{"formula": "HfTa2N3", "sg": "P-6m2", "xc": "PBEsol", "density ρ [g/cm^3]": 14.70, "nearest-neighbor distance averaged over all atoms [Å]": 2.226, "lattice parameter a [Å]": 2.949, "unit-cell parameter c [Å]": 17.47, "Hf-site bond length averaged over the 6 nearest neighbours [Å]": 2.260}
{"formula": "zinc-blende GaN", "expt.": "density = 6.08 g/cm³ (zincblende), a = 4.52 Å (β)", "xc": "PBEsol", "density ρ [g/cm^3]": 6.110, "nearest-neighbor distance averaged over all atoms [Å]": 1.948, "lattice parameter a [Å]": 4.498, "Ga-site bond length averaged over the 4 nearest neighbours [Å]": 1.948}
{"formula": "BaNa4S2Cl2", "sg": "P4/mmm", "xc": "PBEsol", "density ρ [g/cm^3]": 2.276, "nearest-neighbor distance averaged over all atoms [Å]": 2.773, "lattice parameter a [Å]": 4.826, "unit-cell parameter c [Å]": 11.41, "average first-shell bond length around the Cl site [Å]": 3.129}
{"formula": "Al3Y2N5", "sg": "Immm", "xc": "PBEsol", "density ρ [g/cm^3]": 4.953, "nearest-neighbor distance averaged over all atoms [Å]": 2.125, "lattice parameter a [Å]": 3.090, "cell length b [Å]": 4.588, "unit-cell parameter c [Å]": 15.55, "Al-site bond length averaged over the 6 nearest neighbours [Å]": 2.188}
{"formula": "Ni2LiSi", "sg": "P6_3/mmc", "xc": "PBEsol", "density ρ [g/cm^3]": 5.326, "nearest-neighbor distance averaged over all atoms [Å]": 2.324, "lattice parameter a [Å]": 3.853, "unit-cell parameter c [Å]": 7.394, "Li-site bond length averaged over the 14 nearest neighbours [Å]": 2.685}
{"formula": "AgMo3", "sg": "Pm-3n", "xc": "PBE", "density ρ [g/cm^3]": 10.28, "nearest-neighbor distance averaged over all atoms [Å]": 2.593, "lattice parameter a [Å]": 5.038, "Ag-site bond length averaged over the 12 nearest neighbours [Å]": 2.816}
{"formula": "Sc2O3", "sg": "P-4m2", "expt.": "Sc2O3 (cubic, Ia-3): density = 3.86 g/cm³ (293 K)", "xc": "PBEsol", "density ρ [g/cm^3]": 3.630, "nearest-neighbor distance averaged over all atoms [Å]": 2.104, "lattice parameter a [Å]": 3.510, "unit-cell parameter c [Å]": 5.119, "Sc-site bond length averaged over the 6 nearest neighbours [Å]": 2.137}
{"formula": "fluorite CaF2", "case": "+2% [001] uniaxial strain", "expt.": "unstrained CaF2 (fluorite, Fm-3m): density = 3.2 g/cm³", "xc": "PBEsol", "density ρ [g/cm^3]": 3.209, "nearest-neighbor distance averaged over all atoms [Å]": 2.359, "min. F–1NN distance [Å]": 2.359, "longest F–X distance (X = first-shell neighbor) [Å]": 2.359, "strain averaged over the two transverse directions [%]": -0.437}
{"formula": "LuPtBi", "sg": "P42/mmc", "xc": "PBEsol", "density ρ [g/cm^3]": 13.05, "nearest-neighbor distance averaged over all atoms [Å]": 2.886, "lattice parameter a [Å]": 4.579, "unit-cell parameter c [Å]": 7.027, "Lu-site bond length averaged over the 10 nearest neighbours [Å]": 3.152}
{"formula": "PbSiAs2", "sg": "R3m", "xc": "PBEsol", "density ρ [g/cm^3]": 5.968, "nearest-neighbor distance averaged over all atoms [Å]": 2.533, "lattice parameter a [Å]": 4.434, "unit-cell parameter c [Å]": 18.89, "As-site bond length averaged over the 4 nearest neighbours [Å]": 2.656}
{"formula": "pyrite-type PdS2", "expt.": "PdS2 (phase not stated): density = 4.92 g/cm³ (phase prepared at 63 kbar, 1450 C, pycnometry)", "xc": "PBE", "density ρ [g/cm^3]": 5.361, "nearest-neighbor distance averaged over all atoms [Å]": 2.213, "lattice parameter a [Å]": 5.956, "S-site bond length averaged over the 4 nearest neighbours [Å]": 2.410}
{"formula": "ReTiS4", "sg": "P-6m2", "xc": "PBE+D3(BJ)", "density ρ [g/cm^3]": 5.684, "nearest-neighbor distance averaged over all atoms [Å]": 2.404, "lattice parameter a [Å]": 3.258, "unit-cell parameter c [Å]": 11.51, "Ti-site bond length averaged over the 6 nearest neighbours [Å]": 2.414}
{"formula": "CsMgBi", "sg": "P4/nmm", "xc": "r2SCAN", "density ρ [g/cm^3]": 5.239, "nearest-neighbor distance averaged over all atoms [Å]": 3.306, "lattice parameter a [Å]": 5.036, "unit-cell parameter c [Å]": 9.153, "Cs-site bond length averaged over the 9 nearest neighbours [Å]": 4.021}
{"formula": "V2TiHfSi4", "sg": "Pm", "xc": "r2SCAN", "density ρ [g/cm^3]": 6.313, "nearest-neighbor distance averaged over all atoms [Å]": 2.461, "lattice parameter a [Å]": 4.955, "cell length b [Å]": 3.656, "unit-cell parameter c [Å]": 6.398, "cell angle beta (conventional cell) [°]": 90.53}
{"formula": "ordered GaSe0.5S0.5", "sg": "P-6m2", "xc": "PBE+D3(BJ)", "remark": "doubtful", "density ρ [g/cm^3]": 4.500, "unit-cell parameter c [Å]": 15.63}
{"formula": "TlZnCuSb2", "sg": "Pmmm", "xc": "PBE", "density ρ [g/cm^3]": 7.401, "nearest-neighbor distance averaged over all atoms [Å]": 2.776, "lattice parameter a [Å]": 3.344, "cell length b [Å]": 3.661, "unit-cell parameter c [Å]": 10.57, "Tl-site bond length averaged over the 4 nearest neighbours [Å]": 3.413}
{"formula": "Bi2O2S", "sg": "R3m", "xc": "rev-vdW-DF2", "density ρ [g/cm^3]": 8.287, "nearest-neighbor distance averaged over all atoms [Å]": 2.490, "lattice parameter a [Å]": 3.765, "unit-cell parameter c [Å]": 23.60, "S-site bond length averaged over the 3 nearest neighbours [Å]": 2.712}
{"formula": "Tl2Ga2SeTe3", "sg": "Cmcm", "xc": "PBE", "density ρ [g/cm^3]": 6.703, "nearest-neighbor distance averaged over all atoms [Å]": 2.790, "lattice parameter a [Å]": 12.00, "cell length b [Å]": 12.20, "unit-cell parameter c [Å]": 6.834}
{"formula": "ScGeSbTe4", "sg": "Cmme", "xc": "PBE", "density ρ [g/cm^3]": 5.753, "nearest-neighbor distance averaged over all atoms [Å]": 2.974, "lattice parameter a [Å]": 8.482, "cell length b [Å]": 11.85, "unit-cell parameter c [Å]": 8.609}
{"formula": "Zr3N4", "sg": "Fd-3m", "expt.": "Zr3N4 (phase not stated): density = 5.9 g/cm³", "xc": "PBEsol", "density ρ [g/cm^3]": 5.836, "nearest-neighbor distance averaged over all atoms [Å]": 2.124, "lattice parameter a [Å]": 9.088, "average first-shell bond length around the Zr site [Å]": 2.175}
{"formula": "Al2Sc5Sb7", "sg": "C2/m", "xc": "r2SCAN", "density ρ [g/cm^3]": 5.312, "nearest-neighbor distance averaged over all atoms [Å]": 2.896, "lattice parameter a [Å]": 13.18, "cell length b [Å]": 5.837, "unit-cell parameter c [Å]": 9.289, "cell angle beta (conventional cell) [°]": 98.12}
{"formula": "HfSi2CGe2", "sg": "P3m1", "xc": "PBEsol", "remark": "doubtful: the cells may differ in a second way, such as a distortion that only some of them made, so their differences needn't come from the stated change", "density ρ [g/cm^3]": 6.699, "nearest-neighbor distance averaged over all atoms [Å]": 2.213, "lattice parameter a [Å]": 3.126, "unit-cell parameter c [Å]": 11.48, "Hf-site bond length averaged over the 4 nearest neighbours [Å]": 2.783}
{"formula": "CuAl", "sg": "P4/mmm", "expt.": "CuAl (η, C2/m): density = 5.31 g/cm³", "xc": "PBE", "density ρ [g/cm^3]": 5.589, "nearest-neighbor distance averaged over all atoms [Å]": 2.600, "lattice parameter a [Å]": 2.906, "unit-cell parameter c [Å]": 3.184, "Al-site bond length averaged over the 12 nearest neighbours [Å]": 2.702}
{"formula": "TmSb", "sg": "Fm-3m", "expt.": "a = 6.19 Å (diffraction)", "xc": "PBEsol", "density ρ [g/cm^3]": 8.420, "nearest-neighbor distance averaged over all atoms [Å]": 3.060, "lattice parameter a [Å]": 6.121, "Sb-site bond length averaged over the 6 nearest neighbours [Å]": 3.060}